r²SCAN+D3(BJ) run on C3H6N10O3 (space group P1), at 8 GPa finished: lattice constant b = 6.586 Å, lattice constant c = 6.885 Å, density = 2.311 g/cm³, mean distance to the nearest neighbour = 1.184 Å, shortest distance from O to its first shell of neighbours = 0.994 Å, change in volume = -18.44 % [experiment: C3H6N10O3 (P1): a = 3.994, b = 6.999, c = 7.979 Å (single crystal, 296 K, single-crystal XRD, on the paper's own axes)]
r²SCAN+D3(BJ) run on AgHgS (space group Ima2) (remark: doubtful: two programs disagree under rev-vdW-DF2) finished: lattice constant b = 8.034 Å, lattice constant c = 9.767 Å
r²SCAN+D3(BJ) run on C14H10 (space group P21) finished: lattice constant b = 5.900 Å, lattice constant c = 9.260 Å, density = 1.307 g/cm³, mean distance to the nearest neighbour = 1.137 Å, β of the conventional cell = 96.85 °, shortest distance from H to its first shell of neighbours = 1.080 Å [experiment: a = 8.472, b = 6.166, c = 9.467 Å (on the paper's own axes)]
r²SCAN+D3(BJ) run on C3H6N8O6 (space group P-1) (remark: doubtful: two programs disagree under rVV10) finished: lattice constant b = 7.516 Å [experiment: a = 6.401, b = 7.644, c = 10.107 Å (single crystal, 298 K, single-crystal X-ray diffraction, on the paper's own axes)]
r²SCAN+rVV10 run on C10H14FeN4O12 (space group P-1) (remark: doubtful: two programs disagree under rVV10) finished: lattice constant b = 7.832 Å [experiment: a = 5.036, b = 9.626, c = 8.128 Å (292 K, X-ray diffraction, on the paper's own axes)]
PBEsol run on Au2 Ge1 S4 Sr1 (space group I222) finished: lattice constant b = 7.517 Å, density = 6.096 g/cm³, mean distance to the nearest neighbour = 2.364 Å
r²SCAN+D3(BJ) run on C16H22O8 (space group P-1), at 1 GPa finished: lattice constant b = 7.370 Å, lattice constant c = 9.013 Å, density = 1.458 g/cm³, mean distance to the nearest neighbour = 1.142 Å, shortest distance from O to its first shell of neighbours = 1.209 Å, longest distance from O to its first shell of neighbours = 1.458 Å [experiment: C16H22O8 (P-1): a = 7.752, b = 9.354, c = 6.814 Å (293 K, X-ray diffraction, on the paper's own axes)]
r2SCAN run on LaAuS2 (space group Pc) (remark: doubtful: two programs disagree under PBEsol) finished: lattice constant b = 9.169 Å
HSE06+D3 run on C2H6O6 (space group P21/c) (remark: doubtful: two programs disagree under rVV10) finished: lattice constant b = 3.545 Å [experiment: b = 3.607 Å (298 K, powder X-ray diffraction, on the paper's own axes)]
r²SCAN+D3(BJ) run on C6 F6 (space group P21/c) (remark: doubtful: two programs disagree under rVV10) finished: lattice constant b = 3.614 Å
PBEsol run on Ag1 F4 Pt1 (space group C2/m) (remark: doubtful) finished: lattice constant b = 6.660 Å, lattice constant c = 3.835 Å
rVV10 run on C38H40Cl6N6O2S2 (space group P-1) (remark: doubtful) finished: lattice constant b = 9.837 Å [experiment: a = 8.365, b = 10.028, c = 14.09 Å (single crystal, 173 K, single-crystal X-ray diffraction, on the paper's own axes)]